{"formula": "BaN2", "sg": "I4/mmm, #139", "xc": "r2SCAN+D3", "crystal density [g/cm3]": 5.03, "signed distance to the hull of all other phases (positive above) [meV per atom]": 25, "DOS(EF) [per eV per atom]": 0.56}
{"formula": "BLi3O3", "sg": "P63/m, #176", "xc": "r2SCAN+rVV10", "volume per atom [Å3/atom]": 10.4, "observed": "BLi3O3 (P21/c): volume = 8.74 Å³/atom (diffraction)"}
{"formula": "CaAgSb", "sg": "P63mc", "xc": "r2SCAN+rVV10", "volume per atom [Å3/atom]": 24.6, "observed": "CaAgSb (Pnma): volume = 24.75 Å³/atom (diffraction)"}
{"formula": "ScTeCl", "sg": "Pmmn", "xc": "r2SCAN+rVV10", "crystal density [g/cm3]": 4.03, "signed distance to the hull of all other phases (positive above) [meV per atom]": 42, "cohesive energy per atom [eV per atom]": 4.55}